RuPS (No. 14), (001) slab, t_film = 5.4 Å by HSE06 -> computed Eg^dir 0.711 eV
B4P2AsSb (No. 8), (010) slab, t_film = 6.7 Å by GGA-PBEsol -> computed Eg^dir 0.663 eV
Zn3BeS2Se2 (No. 160), (11-20) slab, t_film = 7.6 Å by HSE06 -> computed Eg^dir 3.545 eV
TaNaBr6 (No. 12) by HSE06+D3 -> computed Eg^dir 3.007 eV
MgPbS2 (R-3m), (11-20) surface, 7.8 Å film by GGA-PBEsol -> computed Eg^dir 1.934 eV
Sr2AsCl (No. 166), (11-20) slab, t_film = 8.9 Å by LDA -> computed Eg^dir 1.134 eV
MoWS4 (No. 8), ultrathin sheet, number of layers: 1 by HSE06+D3 -> computed Eg^dir 2.321 eV [expt.: bulk Mo0.5W0.5S2 (alloy, 2H, P63/mmc): smallest direct gap 1.94 eV (80 K, reflectance spectroscopy)]
GaAgMg2S4 (No. 121), (100) slab, t_film = 5.7 Å by HSE06 -> computed Eg^dir 2.824 eV
scandium antimonide (No. 194), (11-20) slab, t_film = 4.1 Å by mBEEF -> computed Eg^dir 0.819 eV
CdPb2Se3 (No. 164) by HSE06 -> computed Eg^dir 1.016 eV
BiSc2SbTe6 (No. 6), ultrathin sheet, N = 2 layers by LDA -> computed Eg^dir 0.189 eV
Sn2BaTe3 (No. 15), (010) slab, t_film = 9.9 Å by HSE06 -> computed Eg^dir 1.315 eV
Nb2W2O11 (R-3m) by rVV10 -> computed Eg^dir 2.320 eV
In5N2As2Sb (No. 8), (010) slab, t_film = 6.0 Å by r²SCAN -> computed Eg^dir 0.952 eV
PtSn2S6 (No. 148), ultrathin sheet, number of layers: 1 by GW (G0W0 from PBE) -> computed Eg^dir 3.673 eV
Al3PAs2 (No. 36), (010) slab, t_film = 10.3 Å by HSE06 -> computed Eg^dir 2.471 eV